First-principles data

DFT-PBE run on Pb₄SSe₃ (space group I4/mmm) (remark: doubtful: it includes the strain energy of another functional's geometry) finished: E − E(Pmm2 ordering) = 0.313 meV/atom
DFT-PBEsol run on Mn₉InGa₂ (space group P6̄2m), (0001) biaxial strain, ε = +2% (remark: doubtful) finished: net magnetization = 0.3 μB/atom
GFN1-xTB (tight binding) run on GeSi₇ (space group Pm) finished: isotropic shear modulus μ (Hill approximation) = 43.15 GPa, VRH Young's modulus = 110.1 GPa, Hill-averaged Poisson ratio = 0.276, calculated Vickers hardness (empirical relation) = 6.515 GPa, polycrystalline P-wave velocity = 7.460 km/s
DFT-PBE run on MgZrO₃ (space group R3c) finished: calculated density = 4.618 g/cc, a = 5.325 Å
PET-OMAD-S (machine-learned potential) run on K₂SbNbO₆ (space group P4/mmm), (001) biaxial strain, ε = -1.6% finished: volume = 12 Å^3/atom
DFT-PBEsol run on MgZn₆O₇ (space group R3m), (0001) biaxial strain, ε_∥ = +3%, ε_⊥ = 0 finished: m_h* (harmonic average over directions) = 0.473 m_0, E(ε) − E(0) = 20.01 meV/atom, average in-plane stress (tensile positive) = 8.768 GPa
DFT (LDA) run on TiCo₂Al (space group P4/mmm), -4.5% axial strain in the [001] direction finished: computed band gap = 0.0 eV
DFT-PBE run on WMoGeSi3 (space group P4mm), +1.2% biaxial strain in the (001) plane finished: computed band gap = 0.0 eV
DFT (LDA) run on Sr₃Co₂S₅Cl₂ (space group I4/mmm) (remark: doubtful) finished: density of states N(E) averaged over approximately E_F ± 0.4 eV = 0.574 states/eV per atom
PW91 run on Heusler TiFe₂Sn (space group Fm3̄m), (001) biaxial strain, ε = -1.5% finished: computed band gap = 0.0 eV
HSE06@PBE run on TlBiSe2 (space group R-3m) finished: computed band gap = 0.5 eV
DFT-PBE run on Mn₃Co₃Pt₂ (space group P4mm), (001) biaxial strain, ε = -2% (remark: not the ground state) finished: net magnetization = 2.1 μB/atom
PET-OMat-S (machine-learned potential) run on MoZrN₂ (space group P4/mmm) finished: lowest q = 0 optical phonon frequency ν_opt (minus sign if imaginary) = -163.3 cm⁻¹
PBEsol+SOC run on InAlSb₂ (space group Cm), (100) biaxial strain, ε = +0.5% finished: density of states N(E) averaged over approximately E_F ± 0.2 eV = 0.444 states/eV per atom
DFT-PBEsol run on Mn2SSe (space group C2/m), +1.6% uniaxial strain along [001] finished: largest atomic spin magnetic moment = 4.056 μB, E(ε) − E(0) = 1.298 meV/atom, uniaxial stress (+ tensile, − compressive) = 1.592 GPa
rev-vdW-DF2 run on beta-H₂NiO₂, at a pressure of 0.5 GPa finished: volume = 8 Å^3/atom; vs experiment: H2NiO2 (P-3m1) at ambient pressure: volume 7.80 Å³/atom (293 K, diffraction)
WC run on MnCo2Ge (space group Fm-3m) finished: density of states N(E) averaged over approximately E_F ± 0.2 eV = 0.319 states/eV per atom, mean magnitude of the group velocity on the Fermi surface = 5.063 10⁵ m/s, spin polarization P close to the Fermi level = 98.06 %, largest atomic spin magnetic moment = 2.931 μB; vs experiment: ordered moment 3.6 μB (L21, for Mn)
PET-OMat-S (machine-learned potential) run on defect chalcopyrite CdGa₂Se₄, (110) biaxial strain, ε = +1.5% finished: volume = 28 Å^3/atom; vs experiment: unstrained CdGa2Se4 (I-4): volume 25.28 Å³/atom (diffraction)
PET-MAD-S 1.6 (machine-learned potential) run on Tl₂BC₂ (space group I4/mmm) finished: volume = 15 Å^3/atom
DFT-PBEsol run on Al₄PAs₃ (space group R3m), (0001) biaxial strain, ε = +1.5% finished: volume = 23 Å^3/atom
HSEsol run on BSb, 2D form finished: ionization potential = 4.8 eV
DFT-PBE run on TiVCrN₃ (space group P3m1) finished: volume = 9 Å^3/atom
CHGNet 0.3.0 (machine-learned potential) run on wurtzite ZnO, -1.2% axial strain in the [0001] direction finished: E(ε) − E(0) = 0.648 meV/atom, uniaxial stress (+ tensile, − compressive) = -1.497 GPa
DFT (r2SCAN) run on Ag₃Zn₃Pb₂ (space group Pmm2), in the unit cell of Ag₃Zn₃Sn₂ finished: density of states N(E) averaged over approximately E_F ± 0.2 eV = 0.281 states/eV per atom